With PBE, we obtain for NdTe (space group Fm-3m, cubic) an average volume per atom of 33.5 Å^3/atom. When NdTe (Fm-3m) is measured, the volume is 31.26 Å³/atom (diffraction). With r²SCAN+D3(BJ), we obtain for La5Ge3 (space group P63/mcm, hexagonal) (remark: doubtful: it includes the strain energy of another functional's geometry) a formation energy of -0.82 eV/atom. Calculations on NbCrPb (space group P-62m, hexagonal) with MACE-MPA-0 (machine-learned potential) (remark: doubtful: it relaxed to a cell whose proportions differ from the given one's by over 8%) yield an average volume per atom of 19.2 Å^3/atom. With PBE+U, we obtain for SrCr2B2O7 (space group C2) a length of lattice vector a of 8.638 Å, a lattice parameter b of 4.953 Å, a lattice parameter c of 9.387 Å and a lattice parameter β (conventional cell) of 116.3 degrees. With r²SCAN+rVV10, we obtain for GaB5N5As (space group P3m1) an average volume per atom of 9.5 Å^3/atom. With PET-OMAD-S (machine-learned potential), we obtain for Tl2BrI (space group P4/mmm) a bulk modulus of 19 GPa. With HSE06, we obtain for AlSb (space group F-43m) a computed band gap Eg of 1.82 eV. When AlSb (F-43m) is measured, the band gap is 1.58 eV (indirect). Calculations on LiInTe2 (space group Imma, orthorhombic) with PBEsol yield a θD from elastic constants of 179.9 K. Calculations on alpha-Ga2O3 (space group R-3c) with GFN1-xTB (tight binding) yield an average volume per atom of 10.4 Å^3/atom. When Ga2O3 (C2/m) is measured, the volume is 10.44 Å³/atom (273 K, diffraction). With GFN1-xTB (tight binding), we obtain for C2Si (space group P3m1, trigonal) an average volume per atom of 9.4 Å^3/atom. Calculations on SiGe (space group Pmna, orthorhombic) (biaxial ε∥ = -1%, (001) plane) with WC yield a computed lowest direct bandgap of 0.589 eV. Calculations on Ba3NSb (space group Pm-3m, cubic) (lattice fixed to that of Sr3NSb) with PBE (remark: doubtful; without LO-TO splitting) yield a highest phonon wavenumber at q = 0 (without LO–TO splitting) of 157 cm-1.